compound & symmetry & system & theory & remark & result & experiment \\
\hline
AgCu2Sn4 & R-3m & - & DFT (LDA) & - & V/N 20 Å^3/atom & - \\
Mo3C2 & Cmcm, No. 63 & - & rev-vdW-DF2 & - & DOS within ~0.2 eV of EF 0.419 states/eV per atom & - \\
Al & Pm-3n & - & DFT-PBEsol & - & V/N 17 Å^3/atom & Al (Fm-3m): volume = 16.60 Å³/atom (diffraction) \\
MnCo2Ge & Fm-3m & +2% biaxial strain in the (111) plane & DFT-HSE06 & - & net magnetization 1.5 μB/atom & unstrained MnCo2Ge (Fm-3m): saturation moment per atom = 1.27 μB (magnetisation measurement) \\
Rh3Ni3Ru2Al8 & P4/mmm & - & DFT-r2SCAN & - & C33 324.6 GPa; C44 129.4 GPa; isotropic Poisson ratio (VRH) 0.278; aggregate compressional wave velocity VP 6.821 km s⁻¹; transverse elastic wave velocity in the polycrystal 3.784 km s⁻¹; elastic Debye temperature θD 537.8 K & - \\
C2H2N6O4 & P21/c, No. 14 & at a pressure of 4 GPa & DFT (LDA) & doubtful & electron effective mass m* 4.94 m_0 & - \\
mercury dibromide (HgBr2) & Cmc21, No. 36 & - & DFT (LDA) & doubtful & orientationally averaged effective hole mass (harmonic average) 1.248 m_0 & - \\
TaCu4Al3 & P4/mmm & - & DFT-PBEsol & - & DOS within ~0.2 eV of EF 0.239 states/eV per atom; G_Hill 74.14 GPa; Young's modulus E in the Hill approximation 191.2 GPa; C11 221.4 GPa; C12 117.7 GPa; C13 125.6 GPa & - \\